| Formula | Symmetry | System | Theory | Result | experimental value |
|---|---|---|---|---|---|
| ThCr2Si2-type Co₂ScSi₂ | - | Pt at the Co position, on 1 of 10 sublattice sites | PBEsol | density of states within about 0.4 eV of the Fermi energy 0.556 states/eV per atom | - |
| half-Heusler MnNiSb | F4̄3m | - | r²SCAN | density of states within about 0.4 eV of the Fermi energy 0.265 states/eV per atom; largest on-site spin moment 3.887 Bohr magnetons | ordered moment = 3.85 μB (for Mn, XMCD sum rules) |